Simulation summary

orthorhombic LaInO3 [Pnma]; r²SCAN; lattice parameter a: 5.950 Å; b-axis length: 8.250 Å; lattice parameter c: 5.735 Å [measured: a = 5.92, b = 8.2, c = 5.71 Å (polycrystal, 95% dense, powder X-ray diffraction, on the paper's own axes)]
Ba2LaTaO6 [R-3]; r²SCAN; lattice parameter a: 6.157 Å; lattice parameter c: 14.80 Å
cubic MnAl [Pm-3m], Mg replacing Al, 1 out of 16; r²SCAN; lattice parameter a: 3.045 Å; mean distance between the dopant and its 8 nearest neighbours: 2.678 Å; atomic volume change ΔΩ/Ω0: 1.354 %
tetragonal MgCdSn2As4 [I-4], Zn replacing Cd, 1 out of 8; r²SCAN; lattice parameter a: 6.098 Å; lattice parameter c: 11.96 Å; mean distance between the dopant and its 4 nearest neighbours: 2.505 Å; atomic volume change ΔΩ/Ω0: -0.684 %
trigonal K3Ta2BiO9 [P-3m1], W replacing Ta, 1 out of 4; r²SCAN; lattice parameter a: 5.748 Å; lattice parameter c: 7.084 Å; mean distance between the dopant and its 6 nearest neighbours: 1.936 Å; atomic volume change ΔΩ/Ω0: 1.751 %
Hf3Ti2Se9Te [P3m1], V substituting for Hf (site 1 of 3), 1 in 9; r2SCAN+D3(BJ); lattice parameter a: 3.675 Å; lattice parameter c: 30.90 Å; mean distance between the dopant and its 6 nearest neighbours: 2.565 Å; atomic volume change ΔΩ/Ω0: -1.581 %
tetragonal RhNi4 [I4/mmm]; GGA-PBEsol; lattice parameter a: 2.531 Å; lattice parameter c: 17.39 Å; crystal density: 10.07 g/cc; ⟨dNN⟩: 2.464 Å; min. internuclear distance: 2.440 Å
tetragonal CeRhIn5 [P4/mmm], Ru replacing Rh, 1 out of 4; GGA-PBEsol; lattice parameter a: 4.629 Å; lattice parameter c: 7.436 Å; mean distance between the dopant and its 8 nearest neighbours: 2.734 Å; atomic volume change ΔΩ/Ω0: 0.040 %
GdPtP, (11-20) film, about 10 Å thick; GGA-PBEsol; lattice parameter a: 3.876 Å; b-axis length: 7.113 Å; ⟨dNN⟩: 2.548 Å; vertical distance between the top and bottom atoms: 8.464 Å
tetragonal CsNiC2N2Cl [I4/mmm]; r²SCAN; lattice parameter a: 7.101 Å; lattice parameter c: 11.02 Å
monoclinic SrZn2F6 [C2/m]; HSE06; lattice parameter a: 10.30 Å; b-axis length: 4.016 Å; lattice parameter c: 7.419 Å; crystal density: 4.118 g/cc; ⟨dNN⟩: 2.052 Å; β (conventional cell): 119.2 deg
triclinic HgTeO3 [P-1], Ga replacing Hg (5-fold site), 1 out of 8; HSE06; lattice parameter a: 6.126 Å; b-axis length: 7.715 Å; lattice parameter c: 7.677 Å; mean distance between the dopant and its 5 nearest neighbours: 1.951 Å; atomic volume change ΔΩ/Ω0: -0.484 %
trigonal Ba3Sr2In4 [P-3m1]; r²SCAN; lattice parameter a: 5.955 Å; lattice parameter c: 11.15 Å
monoclinic SrMoGeO5 [C2/c]; r²SCAN; lattice parameter a: 6.903 Å; b-axis length: 9.216 Å; lattice parameter c: 7.368 Å
hexagonal ZrS2 [P63mc], Sb replacing Zr, 1 out of 8; r2SCAN+D3(BJ); lattice parameter a: 3.691 Å; lattice parameter c: 11.78 Å; mean distance between the dopant and its 6 nearest neighbours: 2.585 Å; atomic volume change ΔΩ/Ω0: 0.614 %
trigonal In5GaP2As4 [P3m1], Si replacing Ga, 1 out of 4; r²SCAN; lattice parameter a: 4.232 Å; lattice parameter c: 20.65 Å; mean distance between the dopant and its 4 nearest neighbours: 2.424 Å; atomic volume change ΔΩ/Ω0: 0.217 %